Calculated properties

Q: What does r2SCAN+rVV10 give for Cs2HgI4 in P2_1/m?
A: The volume is 47.2 A^3/atom.
Measurements on Cs2HgI4 (P21) find a volume of 50.80 Å³/atom (diffraction).

Task: estimate the r2SCAN result for Y2Mo3Si4 in P2_1/c.
Answer: volume 16.8 A^3/atom

Q: What does r2SCAN give for NaSn2As2 in R-3m?
A: The volume is 26.1 A^3/atom.
Measurements on it find a volume of 25.55 Å³/atom (diffraction).

Q: What does r2SCAN give for Li4RuRhSi3 in P3m1?
A: The volume is 13.3 A^3/atom.

Task: estimate the r2SCAN result for B2 HfRh.
Answer: volume 17.2 A^3/atom
In the lab, it shows a volume of 16.80 Å³/atom (diffraction).

Task: estimate the r2SCAN result for KCd2 in Imma.
Answer: volume 31.1 A^3/atom

Q: What does r2SCAN+rVV10 give for w-InN?
A: The volume is 15.5 A^3/atom.
In experiments on it, the volume is 15.39 Å³/atom (diffraction).

Q: What does r2SCAN give for Mg3NiPt2Sn3 in P3m1?
A: The volume is 20.1 A^3/atom.

Task: estimate the r2SCAN result for stibiotantalite (TaSbO4).
Answer: volume 13.6 A^3/atom
In experiments on TaSbO4 (Pnna), the volume is 13.37 Å³/atom (diffraction).

Q: What does r2SCAN+rVV10 give for Ba5H2O2I4 in Ama2?
A: The volume is 31.1 A^3/atom.

Task: estimate the r2SCAN+rVV10 result for NbOBrF in C2.
Answer: volume 18.8 A^3/atom

Task: estimate the r2SCAN result for LaPt3 in Pm-3m.
Answer: volume 18.7 A^3/atom
As measured, LaPt3 (Pm-3m) has a volume of 16.91 Å³/atom (diffraction).

Q: What does r2SCAN give for YPtP in P-6m2?
A: The volume is 19.0 A^3/atom.

Task: estimate the r2SCAN result for RhIrO4 in P2_1/c.
Answer: volume 10.5 A^3/atom

Task: estimate the PBEsol result for LaNi5Sb3 in Cmcm.
Answer: volume 17.2 A^3/atom

Task: estimate the HSE06 result for CdGeSiO5 in C2/c.
Answer: volume 10.6 A^3/atom